Relaxed structures from a DFT study of cubic SrTiO3 (Pm-3m) with Y on 12.5% of the Sr sites (2.1×10²¹ cm⁻³); periodic array of neutral dopants, at the undoped r2SCAN lattice

They can include metastable forms, forms that only their symmetry keeps from distorting, and reference structures, such as a clean host or a free molecule. Many lattices were held, and may come from another functional.

A doped cell (Sr7Ti8YO24), relaxed in r2SCAN on the undoped crystal's lattice:
{"group": "Pm-3m", "cell": {"a": 7.813}, "sites": [["O", "12i", 0, 0.2427, 0.2427], ["O", "12j", 0.2478, 0.2478, 0.5], ["Sr", "1b", 0.5, 0.5, 0.5], ["Sr", "3c", 0, 0.5, 0.5], ["Sr", "3d", 0, 0, 0.5], ["Ti", "8g", 0.2494, 0.2494, 0.2494], ["Y", "1a", 0, 0, 0]]}
